{"compound": "Ru3Ga", "space_group": "Fm-3m", "system": "cell parameters taken from Fe3Ga", "method": "r2SCAN+rVV10", "electronic density of states near the Fermi level (within about 0.2 eV) [states/eV per atom]": 1.099, "mean carrier speed at the Fermi energy [10⁵ m/s]": 2.208}
{"compound": "Si4GeC3", "space_group": "P-43m", "system": "-0.8% biaxial strain in the (001) plane", "method": "optB88-vdW", "remark": "doubtful: the result may have an error that comes from the set-up or the analysis; without LO-TO splitting", "maximum zone-center phonon frequency (no LO-TO splitting) [cm^-1]": 677}
{"compound": "In3Ga2Sb5", "space_group": "R3m", "method": "PET-OMAD-S (machine-learned potential)", "C44 [GPa]": 19.65, "Voigt-Reuss-Hill Poisson ratio ν_VRH": 0.287, "Vickers hardness HV from an empirical formula [GPa]": 3.262, "speed of sound (longitudinal, polycrystalline) [km s⁻¹]": 3.583, "vt (polycrystal) [km s⁻¹]": 1.957, "Debye temperature from elastic wave velocities [K]": 204.3}
{"compound": "Cs2GeP2", "space_group": "Ibam", "system": "under biaxial strain of -3.6% in the (100) plane", "method": "DFT-HSE06", "mean atomic volume [Å^3/atom]": 33}
{"compound": "TiTaMo2Ge2", "space_group": "P4mm", "method": "SevenNet-0 (machine-learned potential)", "remark": "doubtful: the cell is unstable against strain in DFT", "C11 [GPa]": 187.6, "C12 [GPa]": 198.2, "C13 [GPa]": 150.4, "C33 [GPa]": 307.4, "C44 [GPa]": 28.81}
{"compound": "YSc4AlN6", "space_group": "Pmmm", "method": "DFT-HSE06", "theoretical lowest direct band-gap energy E_dir [eV]": 1.184}
{"compound": "LuAl2Si2", "space_group": "P-3m1", "system": "+1.6% (0001) biaxial strain, out-of-plane dimension fixed", "method": "DFT-r2SCAN", "remark": "without LO-TO splitting", "maximum zone-center phonon frequency (no LO-TO splitting) [cm^-1]": 363}
{"compound": "In2GaAsSb2", "space_group": "P-4m2", "method": "DFT-PBEsol", "mean atomic volume [Å^3/atom]": 30}
{"compound": "Ge3N4 (trigermanium tetranitride)", "space_group": "I-43d", "method": "DFT-PBEsol", "remark": "without LO-TO splitting", "maximum zone-center phonon frequency (no LO-TO splitting) [cm^-1]": 834, "measured": "Ge3N4 (Fd-3m): highest zone-centre phonon = 854 cm⁻¹ (polycrystal, Raman)"}
{"compound": "ZrNi6Al", "space_group": "P4/mmm", "system": "pressurized to 8 GPa", "method": "DFT-r2SCAN", "lattice parameter along the a axis [Å]": 3.617, "c [Å]": 6.984, "ρ_calc [g/cm³]": 8.547, "average nearest-neighbor distance [Å]": 2.469, "d_min(Al–first shell) [Å]": 2.439, "first-shell Al bond distance (max.) [Å]": 2.558}
{"compound": "Ta2Mo3", "space_group": "Fmmm", "method": "rev-vdW-DF2", "electronic density of states near the Fermi level (within about 0.2 eV) [states/eV per atom]": 0.574}
{"compound": "Ir3Ru", "space_group": "Imm2", "method": "HSEsol+SOC", "mean atomic volume [Å^3/atom]": 14}
{"compound": "Ba2CaSeO6", "space_group": "Fm-3m", "method": "PET-OMAD-S (machine-learned potential)", "speed of sound (longitudinal, polycrystalline) [km s⁻¹]": 5.983, "vt (polycrystal) [km s⁻¹]": 3.469, "Debye temperature from elastic wave velocities [K]": 479.9}
{"compound": "Sc2CH2", "space_group": "P-3m1", "system": "under biaxial strain of +0.5% in the (0001) plane", "method": "WC", "mean atomic volume [Å^3/atom]": 11}
{"compound": "BaCaAu2Ag2", "space_group": "P-3m1", "method": "PET-OMAD-S (machine-learned potential)", "bulk modulus [GPa]": 52}
{"compound": "Nb2C", "space_group": "Pnnm", "method": "DFT-HSE06", "electronic density of states near the Fermi level (within about 0.2 eV) [states/eV per atom]": 0.264}
{"compound": "MgZnS2", "space_group": "R3m", "method": "r2SCAN+rVV10", "theoretical lowest direct band-gap energy E_dir [eV]": 3.030}
{"compound": "Hf2Mn3Ir", "space_group": "R-3m", "system": "under biaxial strain of -3% in the (11-20) plane", "method": "DFT-PBEsol", "remark": "not the ground state; doubtful", "electronic density of states near the Fermi level (within about 0.2 eV) [states/eV per atom]": 1.033, "spin polarisation near the Fermi level [%]": -9.11, "highest spin magnetic moment among all atomic sites [μB]": 1.397, "strain energy per atom [meV/atom]": 15.17, "average in-plane stress (tensile positive) [GPa]": -11.83}
{"compound": "TeAsBr", "space_group": "P3m1", "system": "on the lattice of TeAsCl", "method": "r2SCAN+D3(BJ)", "remark": "without LO-TO splitting", "maximum zone-center phonon frequency (no LO-TO splitting) [cm^-1]": 243}
{"compound": "Sc2PdCuAl4", "space_group": "Amm2", "system": "cell parameters taken from Y2PdCuAl4", "method": "DFT-PBEsol", "electronic density of states near the Fermi level (within about 0.2 eV) [states/eV per atom]": 0.346}
{"compound": "RbK4F5", "space_group": "C2/m", "method": "DFT-r2SCAN", "mean atomic volume [Å^3/atom]": 20}
{"compound": "MoCu", "space_group": "P4/mmm", "method": "DFT-HSE06", "theoretical band gap [eV]": 0.0}
{"compound": "zinc-blende CdS", "space_group": "F-43m", "system": "+1.5% shear strain between [110] and [001]", "method": "r2SCAN0", "theoretical band gap [eV]": 3.0, "measured": "unstrained CdS (β, zincblende, F-43m): band gap = 2.5 eV"}
{"compound": "Cs2SeS2", "space_group": "Cmc21", "method": "N12", "hole eff. mass (directional harmonic avg.) [mₑ]": 3.123}